Formula  Space group  Case  Method  Remark  Result  experiment
r-BN  -  under an applied pressure of 1.5 GPa  r2SCAN+rVV10  without LO-TO splitting  highest optical phonon frequency at Γ 1371 cm⁻¹  BN (rhombohedral, ABC stacking, R3m) at ambient pressure: highest zone-centre phonon 1366 cm⁻¹ (powder, Raman spectroscopy)
Hf2N  #164  -  PET-OMat-S (machine-learned potential)  -  formation energy from the elements -1.3 eV per atom  -
rocksalt HfN  -  [111] axis strained uniaxially by -2.4%  r²SCAN  -  density of states within about 0.2 eV of the Fermi energy 0.285 states/eV per atom; mean carrier speed at the Fermi energy 11.26 10⁵ m/s; energy relative to the unstrained structure 7.462 meV/atom; axial stress under uniaxial loading (tensile positive) -8.499 GPa  -
ScYB4  #191  -  HSE06  -  bulk modulus K 184 GPa  -
PbHfO3  R-3  -  PBEsol  -  unit cell dimension a 5.511 angstrom; density 8.746 g/cc; mean nearest-neighbour distance 2.118 angstrom; avg. distance from Hf to its 6 NNs 2.084 angstrom  -
rock-salt MgSe  Fm-3m  -3% uniaxial strain along [111]  PBEsol  -  frequency of the lowest Γ-point optical mode (negative values denote imaginary frequencies) 199.7 cm⁻¹  -
ordered ZnSn0.5Ge0.5P2  #82  -  PBEsol  -  frequency of the lowest Γ-point optical mode (negative values denote imaginary frequencies) 85.69 cm⁻¹  -
In4AlAsBi4  #160  -  PET-MAD-S 1.6+D3(BJ) (machine-learned potential)  without LO-TO splitting  highest optical phonon frequency at Γ 289 cm⁻¹  -
chalcopyrite ZnSiN2  -  +1.2% biaxial strain parallel to (001)  r²SCAN  -  energy relative to the unstrained structure 2.528 meV/atom; mean in-plane normal stress in the tension-positive convention 3.323 GPa  -
Li4Cl3Br  Pm-3m  +2.4% biaxial strain in the (001) plane  WC  -  frequency of the lowest Γ-point optical mode (negative values denote imaginary frequencies) 83.97 cm⁻¹  -
Hf3TiRh2  P4/mmm  -  HSE06  -  density of states within about 0.2 eV of the Fermi energy 0.691 states/eV per atom  -
ZnCaBaSb2  #36  -  PBEsol  without LO-TO splitting  highest optical phonon frequency at Γ 227 cm⁻¹  -
Cu4ScY3  #123  -  PET-OMat-S (machine-learned potential)  -  formation energy from the elements -0.3 eV per atom  -
CaNaBN2  #119  -  HSE06  -  calculated bandgap 3.0 eV  -
Cd3Au2  #164  -  MS-B86bl  -  volume 21 Å^3/atom  -
ordered SrBr1.75Cl0.25  #6  -  PBEsol  -  calculated bandgap 4.5 eV  -